magnesium selenate (MgSeO4) (space group Cmcm) | r2SCAN | V/N: 12.1 Å³ per atom
CrPt9Sn2 intermetallic (space group P4/mmm) | r2SCAN | V/N: 15.8 Å³ per atom
BaAgAs (barium silver arsenide) (space group I41md) | r2SCAN+rVV10 | V/N: 27.4 Å³ per atom; vs experiment: BaAgAs (P63/mmc): volume = 27.32 Å³/atom (diffraction)
Sr8AuN2 (strontium gold nitride) (space group C2/m) | r2SCAN+rVV10 | V/N: 43.0 Å³ per atom
C16H12N2S4 (space group P-1) | r2SCAN+rVV10 | V/N: 11.2 Å³ per atom
CsTl2PuI6 (cesium thallium plutonium iodide) (space group R3) | r2SCAN+U | V/N: 51.6 Å³ per atom
La3Mg2Ge4 (space group C2/m) | r2SCAN | V/N: 24.6 Å³ per atom
LaY3Pd2 intermetallic (space group Pmc21) | r2SCAN | V/N: 26.5 Å³ per atom
C12H14CaN4O8 (space group C2/c) | r2SCAN+rVV10 | V/N: 10.2 Å³ per atom
La2MgZn16 (space group R3m) | r2SCAN | V/N: 16.6 Å³ per atom
Pd7InAs2 (palladium indium arsenide) (space group I4/mmm) | r2SCAN | V/N: 16.4 Å³ per atom
LaAcN2 (lanthanum actinium nitride) (space group R-3m) | r2SCAN | V/N: 19.9 Å³ per atom